- monoclinic Na$_2$MgZrSe$_4$ in P2/m, +0.5% (010) biaxial strain: r²SCAN (remark: without LO-TO splitting) maximum zone-center phonon frequency (no LO-TO splitting) 273 1/cm
- cubic Sc$_6$AlGaN$_2$ in Fm$\bar{3}$m: r²SCAN (remark: without LO-TO splitting) maximum zone-center phonon frequency (no LO-TO splitting) 519 1/cm
- monoclinic Cd$_3$ZnSe$_3$Te in Cm, uniaxial [100] strain of -1.5%: r²SCAN (remark: without LO-TO splitting) maximum zone-center phonon frequency (no LO-TO splitting) 197 1/cm
- rhombohedral graphite (carbon), under 3 GPa pressure: rev-vdW-DF2 (remark: doubtful: the k-mesh, or the interpolation on it, may be too coarse; without LO-TO splitting) maximum zone-center phonon frequency (no LO-TO splitting) 1567 1/cm [lab value: C (diamond, Fd-3m) at ambient pressure: highest zone-centre phonon = 1332 cm⁻¹ (single crystal, Raman)]
- rhombohedral SnSi$_3$ in R$\bar{3}$m, +1.5% (0001) biaxial strain: GGA-PBEsol (remark: without LO-TO splitting) maximum zone-center phonon frequency (no LO-TO splitting) 470 1/cm
- cubic Ga$_3$AlN$_4$ in P$\bar{4}$3m, +0.8% (001) biaxial strain: GGA-PBEsol (remark: without LO-TO splitting) maximum zone-center phonon frequency (no LO-TO splitting) 688 1/cm
- tetragonal LiAg$_4$Cl$_5$ in I4/m: GGA-PBEsol (remark: without LO-TO splitting) maximum zone-center phonon frequency (no LO-TO splitting) 204 1/cm
- monoclinic aluminum orthovanadate (AlVO$_4$) in P2/c: GGA-PBEsol (remark: without LO-TO splitting) maximum zone-center phonon frequency (no LO-TO splitting) 835 1/cm
- orthorhombic Ba$_2$Bi$_2$O$_7$ in Imma: GGA-PBEsol (remark: without LO-TO splitting) maximum zone-center phonon frequency (no LO-TO splitting) 613 1/cm
- tetragonal AlBN$_2$ in P$\bar{4}$m2, under 7.5 GPa pressure: GGA-PBEsol (remark: without LO-TO splitting) maximum zone-center phonon frequency (no LO-TO splitting) 1088 1/cm
- NaGeO6I in P312: r²SCAN (remark: without LO-TO splitting) maximum zone-center phonon frequency (no LO-TO splitting) 720 1/cm
- stannite CCdTS in I$\bar{4}$2m, uniaxial [001] strain of +2.4%: GGA-PBEsol (remark: without LO-TO splitting) maximum zone-center phonon frequency (no LO-TO splitting) 335 1/cm
- hexagonal VIrRh in P6$_3$/mmc: GGA-PBEsol (remark: without LO-TO splitting) maximum zone-center phonon frequency (no LO-TO splitting) 289 1/cm
- Au2InAlS2Se2 in C2, -2% biaxial strain in the (010) plane: r²SCAN (remark: without LO-TO splitting) maximum zone-center phonon frequency (no LO-TO splitting) 464 1/cm
- tetragonal La$_2$Cu in I4/mcm: HSE (remark: without LO-TO splitting) maximum zone-center phonon frequency (no LO-TO splitting) 118 1/cm
- PtSi2 in Fm-3m: HSE (remark: without LO-TO splitting) maximum zone-center phonon frequency (no LO-TO splitting) 310 1/cm
- orthorhombic Cu$_2$ZnSnS$_2$Te$_2$ in Fmm2, under 4 GPa pressure: GGA-PBEsol (remark: without LO-TO splitting) maximum zone-center phonon frequency (no LO-TO splitting) 313 1/cm
- trigonal GaB$_2$P$_2$Sb in P3m1: PET-MAD-S 1.6 (machine-learned potential) (remark: without LO-TO splitting) maximum zone-center phonon frequency (no LO-TO splitting) 737 1/cm
- Ta2CB in P-3m1: SevenNet-l3i5 (machine-learned potential) (remark: without LO-TO splitting) maximum zone-center phonon frequency (no LO-TO splitting) 646 1/cm
- β-indium monoselenide, uniaxial [1$\bar{1}$00] strain of +2%: r2SCAN+D3(BJ) (remark: without LO-TO splitting) maximum zone-center phonon frequency (no LO-TO splitting) 226 1/cm [lab value: unstrained InSe (P63/mmc): highest zone-centre phonon = 227 cm⁻¹ (micro-Raman at room temperature)]
- monoclinic YAuSe$_2$ in C2/m: PET-OMAD-S (machine-learned potential) (remark: without LO-TO splitting) maximum zone-center phonon frequency (no LO-TO splitting) 256 1/cm
- RbGaH4 in F-43m: GAM (remark: without LO-TO splitting) maximum zone-center phonon frequency (no LO-TO splitting) 1769 1/cm
- tetragonal YHfZn$_4$ in P4/mmm: GGA-PBEsol (remark: without LO-TO splitting) maximum zone-center phonon frequency (no LO-TO splitting) 190 1/cm
- tetragonal IrIn$_6$ in P4/mmm, -3% (110) biaxial strain: r²SCAN (remark: without LO-TO splitting) maximum zone-center phonon frequency (no LO-TO splitting) 171 1/cm